The point defect v(Mn)⁰ in pyrochlore Y2Mn2O7 (44-atom cell) was studied in DFT (PBEsol), where its mean radial shift ⟨Δr⟩ of the defect's first neighbours (negative if inward) equals 0.184 angstrom and its maximum change in position of a host atom equals 0.227 angstrom.

NiAs-type TiS(10-10) (5.5 Å film) was studied in DFT (LDA), where its vacuum work function equals 4.2 eV.

Within MACE-MPA-0 (machine-learned potential), Mo1 P2 (Cmc2_1, orthorhombic) is found to have a formation energy from the elements of -0.5 eV/atom.

ordered Ga0.4Al0.6As (R3m, rhombohedral) was studied in PET-MAD-S 1.6+D3(BJ) (machine-learned potential), where its B0 equals 69 GPa.

InAl3As4 (Cm) was studied in DFT (PBEsol), where its unit-cell edge length a equals 15.13 angstrom, its unit-cell parameter b equals 4.075 angstrom, its length of lattice vector c equals 7.048 angstrom, its D_calc equals 4.276 g cm⁻³, its mean NN distance equals 2.474 angstrom and its lattice parameter β (conventional cell) equals 117.7 degrees.

Within DFT (PBE), the point defect Sb(Sn) in ordered Sn0.125Ge0.875 (Amm2, orthorhombic) (1 in 4) (remark: doubtful) is found to have a density of states within about 0.4 eV of the Fermi energy of 0.115 states/eV per atom.

Cu3 Ni2(110) (I4/mmm, tetragonal) (3.5 Å film) was studied in DFT (PBE), where its magnetic moment per atom equals 0.2 μ_B/atom.

HgZnSSe (R3m) was studied in DFT (LDA), where its calculated ε(lowest unoccupied) − ε(highest occupied) equals 0.000 eV.

Within PET-OMat-S (machine-learned potential), alpha-Ta2C is found to have a cell volume per atom of 14 Å^3/atom. As measured, it has a volume of 13.77 Å³/atom (293 K, diffraction).

Within SCAN, a neutral Sc vacancy (site 2 of 3) in Sc5AlN6 (P2/m) (24-atom cell) (remark: doubtful: the moment doesn't fit the electron count, so bands are partly filled on this k-mesh) is found to have a calculated largest Eg near the Fermi energy of 0.739 eV and a calculated ε(lowest unoccupied) − ε(highest occupied) of 0.000 eV.

Within DFT (r2SCAN), the (010) surface of TaPO (P21/c) (8.5 Å film) is found to have a calculated VBM–CBM gap of 0.0 eV.

Ge6 Nb1 Ta2(001) (C222, orthorhombic) (13.5 Å film) was studied in PET-OMAD-S (machine-learned potential), where its surface energy σ equals 1.8 J/m^2.

Sc2TaNbO8 (Immm) was studied in revPBE, where its directionally averaged hole effective mass (harmonic mean) equals 2.262 m_e.

orpiment (As2S3) (P21/c) was studied in r2SCAN+D3(BJ), where its mean layer spacing equals 4.804 angstrom.

Within DFT (PBE), the (010) surface of SiSn (Amm2) (10.7 Å film, hydrogen-capped) is found to have an electron affinity of 4.0 eV.

Within PBE+D3(BJ), Al3 As1 In2 Sb4(11-20) (R3m, rhombohedral) (8.9 Å film) is found to have an ionization potential (IP) of 4.8 eV.